HSE06+D3(BJ) predicts that β-vanadia (-1.2% biaxial strain in the (001) plane) has a computed minimum direct energy gap of 3.333 eV, an E(ε) − E(0) of 2.737 meV atom⁻¹ and an average in-plane stress (tensile positive) of -3.314 GPa. As measured, unstrained V2O5 (Pmmn) has a smallest direct gap of 2.3 eV (powder, diffuse reflectance). PET-OMAD-S+D3(BJ) (machine-learned potential) predicts that CdZn2HgSeTe3 (Cm) (+2% biaxial strain in the (001) plane, other dimensions held) has an E(ε) − E(0) of 7.205 meV atom⁻¹ and an average in-plane stress (tensile positive) of 1.951 GPa.